First-principles data

With Boltzmann equation in r2SCAN+U+rVV10, we obtain for VOCl (space group Pmmn) a relative contribution of phonon coherences to the lattice thermal conductivity at 300 K (BTE, r2SCAN+U) of 0.97 % and a mean relative phonon linewidth at 300 K (dispersion-corrected r2SCAN+U) of 1.3 %. With r2SCAN, we obtain for the (001) surface of Ni2Pd3 (space group C2/c) a surface formation energy of 1.55 J/m^2. Measurements on Co2CrAl (L2_1, Fm-3m) find a band gap of 0 eV (metallic, no gap). Calculations on L21 Co2CrAl (u: 0.1, j: 0.0, double counting: fixed, kelvin: 600, wavelength: 365) with r2SCAN+DMFT at 600 K with U = 0.1 eV, J = 0 eV and a fixed double counting yield a band gap in the paramagnetic state (DMFT optics) of 0.0 eV, a DMFT reflectance at 365 nm of 63 %, an absorption coefficient at a wavelength of 365 nm from dynamical mean-field theory of 118.9 per μm, a conductivity spectral weight from 0 to 0.5 eV in DMFT, normalised to its band-theory value of 99 %, an α_sol (flat metal surface, DMFT) of 39 % and a T_vis of a 10 nm metal film from DMFT of 10 %. Calculations on Sc3SiTe2 (space group P-3m1) with r2SCAN yield a ratio of the two largest principal plasma energies (smaller/larger) of 1, a flat-surface absorptance averaged over the solar spectrum of 59 %, a visible light transmission (VLT) at 10 nm film thickness of 36 %, a −Re(ε)/Im(ε) at a wavelength of 633 nm of 0.00, a reflectivity at 633 nm of 42 % and a reflectance difference between polarizations at 633 nm of 2 points. Calculations on Na3TaO4 (space group P-43n) with HSE06 yield a cell volume per atom of 14.9 Å³/atom. Calculations on Sc2InS4 (space group Fd-3m) with r2SCAN yield an elastic shear modulus of 21 GPa and an E of 55 GPa. With r2SCAN+rVV10, we obtain for FeTi6N4 (space group Cmcm) a cell volume per atom of 10.8 Å³/atom. With r2SCAN, we obtain for Rh2Se3 (space group Pbcn) a K0 of 134 GPa. Calculations on YO (space group R-3m) with r2SCAN yield a magnetization M of 0.00 μ_B/atom. With r2SCAN, we obtain for Ca4RhIn (space group F-43m) (spin-orbit: if heavy) an electrical resistivity of a square nanowire 8 nm wide at 300 K (r2SCAN, with any SOC correction) of 130.8 μΩ·cm. Calculations on Bi2SeS2 (space group R-3m) with strained cells' stresses (r2SCAN+D4) yield an AMSET input longitudinal modulus of 57 GPa. Experiment gives GaAl2N3 (alloy, P63mc) a band gap of 4.87 eV (film, optical transmittance and reflectance). With DD-r2SCANH with spin-orbit coupling, we obtain for GaAl2N3 (space group Cm) a theoretical band gap Eg of 5.52 eV. With the bands' velocities (r2SCAN, with PBEsol's spin-orbit correction), we obtain for V5Ru2Os (space group I4/mmm) a r2SCAN plasma frequency of 3.55 eV. Calculations on YCu2Sn2 (space group P4/nmm) with r2SCAN yield a crystal density of 7.42 g/cc, a signed distance to the hull of all other phases (positive above) of 48 meV/atom, a cohesive energy of the solid of 4.04 eV per atom and an electronic density of states at the Fermi level N(EF) of 0.30 per eV per atom. With r2SCAN, we obtain for the (221) surface of HfNi4As2 (space group P42/mnm) (ISPIN = 1) a surface formation energy of 1.53 J/m^2. Calculations on galaxite (MnAl2O4) with r2SCAN yield a phonon mean-free-path at a normalised accumulated thermal conductivity of 0.5 at 300 K (Peierls–Boltzmann equation, r²SCAN) of 47.4 nm and a proportion of heat-carrying phonon scattering due to four-phonon interactions in an r2SCAN BTE calculation at 300 K of 2.9 %.